Compound	Symmetry	Case	Theory	Remark	Average volume per atom [Å³ per atom]	experiment
delafossite AgInO2	R-3m	-0.5% biaxial strain in the (0001) plane	CHGNet 0.3.0 (machine-learned potential)	-	15.4	unstrained AgInO2 (R-3m): volume = 14.63 Å³/atom (diffraction)
PdTe2	P-3m1	-3% uniaxial strain along [11-20]	GGA-PBE	-	25.1	unstrained PdTe2 (P-3m1): volume = 23.90 Å³/atom (113 K, diffraction)
hexagonal WC	-	under biaxial strain of +1% in the (0001) plane	r²SCAN	-	10.6	unstrained WC (P-6m2): volume = 10.32 Å³/atom (diffraction)
B1 CsBr	-	-	PET-OMAD-S (machine-learned potential)	-	46.4	-
L10 AgPd	-	-	LDA	-	15.1	-
Ta	No. 229	under biaxial strain of +0.5% in the (001) plane	GGA-PBE	-	18.4	unstrained Ta (Im-3m): volume = 18.01 Å³/atom (diffraction)
rutile OsO2	-	-	PET-OMAD-S (machine-learned potential)	-	10.5	volume = 10.75 Å³/atom (diffraction)
WC-type TaN	-	-	GGA-PBE	-	10.9	volume = 10.78 Å³/atom (diffraction)
BaAu2	No. 191	under biaxial strain of -1% in the (10-10) plane	optB88-vdW	-	28.1	unstrained BaAu2 (P6/mmm): volume = 27.44 Å³/atom (diffraction)
Ta2RuN3	No. 189	-	MACE-MPA-0 (machine-learned potential)	-	11.1	-
BN	No. 216	under biaxial strain of +2% in the (001) plane	non-SCC DFTB (tight binding)	-	6.6	unstrained BN (F-43m): volume = 5.91 Å³/atom (diffraction)
HfTaCN	No. 123	-	GGA-PBEsol	-	11.2	-
B1 CsI	-	-	LAK	-	58.4	CsI (Pm-3m): volume = 47.62 Å³/atom (diffraction)
W2RhAl5	No. 123	-	PET-OMat-S (machine-learned potential)	-	15.1	-
CaMg2Bi2	P-3m1	at 2 GPa	GGA-PBEsol	-	28.1	CaMg2Bi2 (P-3m1) at ambient pressure: volume = 29.57 Å³/atom (173 K, diffraction)
B1 ZrC	-	-	r²SCAN	-	13.1	volume = 12.98 Å³/atom (298 K, diffraction)
Ba3MgS4	No. 221	-	PET-OMAD-S (machine-learned potential)	-	29.3	-
Nb2Hf2C3	I4/mmm	-	optB88-vdW	-	13.3	-
NbFeAs	F-43m	-	revTPSS	-	15.1	-
lonsdaleite Si	-	-	rSCAN	-	20.1	Si (Fd-3m): volume = 20.02 Å³/atom (298 K, diffraction)
AuSb2	Pa-3	-	PET-OMAD-S (machine-learned potential)	-	24.8	volume = 24.60 Å³/atom (diffraction)
α-Pt2Si	-	-	PET-OMAD-S (machine-learned potential)	doubtful	15.2	volume = 15.49 Å³/atom (diffraction)
D022 TaAl3	No. 139	-	r²SCAN	-	15.7	volume = 15.75 Å³/atom (293 K, diffraction)
NbMo	No. 221	-	GGA-PBEsol	-	16.3	-
TiN	-	at a pressure of 5 GPa	GGA-PBEsol	-	9.1	TiN (Fm-3m) at ambient pressure: volume = 9.51 Å³/atom (diffraction)
ordered KBr0.25Cl0.75	No. 221	-	PET-OMAD-S (machine-learned potential)	-	31.7	-
MgAl2GeN4	No. 82	-	vdW-DF-cx	-	11.3	-
ordered In0.25Ga0.5Al0.25As	No. 111	-	GGA-PBEsol	-	24.1	-
chalcopyrite CuAlS2	No. 122	-	GGA-PBEsol	-	18.1	volume = 18.38 Å³/atom (diffraction)
B3 BeTe	-	-	PET-OMat-S (machine-learned potential)	-	22.7	-
Na2PdH2	No. 139	-	GGA-PBE	-	14.6	-
NbWCN	No. 156	-	r²SCAN	-	10.7	-